Simulation summary

Compound  Space group  Case  Functional  Remark  Result  observed
α-MgH2  P42/mnm  (001) surface, 18.0 Å film  r²SCAN+D4  -  valence band maximum below the vacuum level 5.7 eV  -
zincblende SeZn  -  (110) slab, 6.1 Å film  DFT-PBE  -  electron affinity 3.8 eV  electron affinity 4.12 eV ((110) face, photoemission ionisation energy minus band gap)
AsGe5P5Si  Cm  isolated sheet, 3 layers  r²SCAN+D3(BJ)  doubtful  electron affinity 4.3 eV  -
PbI2  P63mc  sheet, 1 layer  HSE06@PBE  -  valence band maximum below the vacuum level 6.8 eV  -
TiTaS2Te2  C2/m  sheet, 2 layers  DFT (LDA)  -  near-Fermi-level density of states (DOS, window half-width ≈ 0.2 eV) 0.590 states/eV per atom  -
MoNiAl4  I4/mmm  -  WC  -  calculated band gap 0.0 eV  -
CsAuO  Cmcm  (100) surface, 8.7 Å film  DFT-PBEsol  -  surface formation energy 0.2 J/m2  -
VW3  Cmmm  (010) surface, 8.9 Å film  r²SCAN+SOC  doubtful: it includes the strain energy of another functional's geometry  surface formation energy 3.4 J/m2  -
As3Ga4P  Cm  neutral P on the As site (site 3 of 3), 32-atom cell, from the pure elements  MACE-MPA-0 (machine-learned potential)  -  E_form -0.1 eV  -
Z-phase CrNNb  -  (100) slab, 6.0 Å film  DFT-PBE  doubtful  average distance from each atom to its closest neighbor 2.008 Å; z_max − z_min of the slab's atomic positions 4.665 Å; closest atom–atom distance 1.921 Å  -
MoN2Ti2V  Imm2  (100) slab, 4.0 Å film  DFT (LDA)  doubtful: it includes the strain energy of another functional's geometry  surface formation energy 2.3 J/m2  -
HfO2  P42/nmc  (100) surface, 3.5 Å film  HSE06@PBE  -  calculated smallest direct gap 5.684 eV  bulk HfO2 (monoclinic, P21/c): smallest direct gap 5.61 eV (powder, 300 K, diffuse reflectance)
MoSTe  P-3m1  isolated sheet, 2 layers  SevenNet-0+D3(BJ) (machine-learned potential)  -  energy of cleavage 0.5 J/m2  -
Cr3Mo3Si2  R32  -  DFT-r2SCAN  -  near-Fermi-level density of states (DOS, window half-width ≈ 0.4 eV) 0.610 states/eV per atom  -
OsSSn  Pmn21  (100) slab, 7.6 Å film  DFT-PBE  -  valence band maximum below the vacuum level 4.3 eV  -
Nb2WCrN2  P4mm  -  DFT-PBE  -  K0 293 GPa  -
PtNiSi2  Pm  neutral Pt vacancy (site 3 of 3), 24-atom cell, from the pure elements  MACE-MPA-0 (machine-learned potential)  -  E_form 1.9 eV  -
Hf4Se3Te5  P3m1  -  optB88-vdW  -  near-Fermi-level density of states (DOS, window half-width ≈ 0.4 eV) 0.155 states/eV per atom  -
Ge2Ta  P6222  -  DFT-r2SCAN  -  E_f -0.2 eV per atom  -
diamond cubic Si  Fd-3m  (110) slab, 3.8 Å film, hydrogen-capped  rSCAN  -  γ (relative to bulk and molecular H2) 0.106 J/m2  -
vacancy-ordered double perovskite Cl6Cs2Sn  -  -  DFT-PBEsol  -  mean atomic volume 31 Å³/atom  volume 30.78 Å³/atom (diffraction)
CdO6Sn5  Pm  -  PBE+D3(BJ)  -  unit cell dimension a 6.030 Å; b-axis lattice constant 3.897 Å; c lattice constant 8.927 Å; ρ 6.400 g cm⁻³; average distance from each atom to its closest neighbor 2.182 Å; lattice parameter β (conventional cell) 97.24 deg  -
Ge3Hf3N8  P-6  Al dopant on a Ge site, 1 in 6  DFT-PBE  -  maximum local spin moment 0.145 Bohr magnetons  -
Al3GaN4  Pm  C dopant on a N site (site 2 of 4), 1 in 16  HSEsol  -  calculated widest DOS gap near the Fermi level EF 3.057 eV; calculated energy gap between occupied and unoccupied states 1.219 eV; net spin magnetic moment per cell 1 Bohr magnetons; maximum local spin moment 0.334 Bohr magnetons  Al0.75Ga0.25N (alloy, wurtzite, P63mc): band gap 5.25 eV (film, 300 K, deep-UV photoluminescence)
MoS4V  P-6m2  -  PBE+D3(BJ)  -  near-Fermi-level density of states (DOS, window half-width ≈ 0.4 eV) 0.291 states/eV per atom; electron spin polarization in an energy window around EF -19.83 %; maximum local spin moment 0.708 Bohr magnetons  -
rhombohedral Sb  R-3m  (10-11) surface, 10.8 Å film  PW91  -  electron work function 4.5 eV  Sb (R-3m): work function 4.7 eV
Sn3SSe5  -  neutral Se vacancy (site 2 of 5) in a sheet, 27-atom cell  DFT-PBEsol  doubtful  valence band maximum below the vacuum level 4.9 eV  -
Al3GaN3P  P3m1  neutral vacant N site (next to 1 Al and 3 Ga), 32-atom cell  PBE+D3(BJ)  -  near-Fermi-level density of states (DOS, window half-width ≈ 0.4 eV) 0.116 states/eV per atom  -
GeSiZr2  P21/m  -  DFT (LDA)  -  near-Fermi-level density of states (DOS, window half-width ≈ 0.2 eV) 0.264 states/eV per atom  -
C15 CaPd2  Fd-3m  neutral vacant Pd site, 24-atom cell  DFT-PBEsol  -  near-Fermi-level density of states (DOS, window half-width ≈ 0.4 eV) 0.493 states/eV per atom  -
bcc Cr  -  substitutional Ti atom, 1 in 32  DFT-PBE  doubtful  near-Fermi-level density of states (DOS, window half-width ≈ 0.4 eV) 0.728 states/eV per atom  -
In2SSe  R3m  isolated sheet, 3 layers  MACE-MPA-0+D3(BJ) (machine-learned potential)  -  energy of cleavage 0.3 J/m2  -